r²SCAN+rVV10 gives Si2Se3 in P-1 a heat of formation of -0.45 eV atom⁻¹.
DFT (r2SCAN) predicts that Ba3 Ge2 Pb4 in P-3m1 has a heat of formation of -0.59 eV atom⁻¹.
DFT-PBEsol predicts that MnP-type PtGe in Pnma has a heat of formation of -0.51 eV atom⁻¹. In the lab, it shows a formation enthalpy of -90.79 kJ/mol, or -0.4705 eV/atom (direct synthesis calorimetry).
DFT (r2SCAN) predicts that In1 Mn3 Pd4 in Pmma has a bulk modulus of 133 GPa.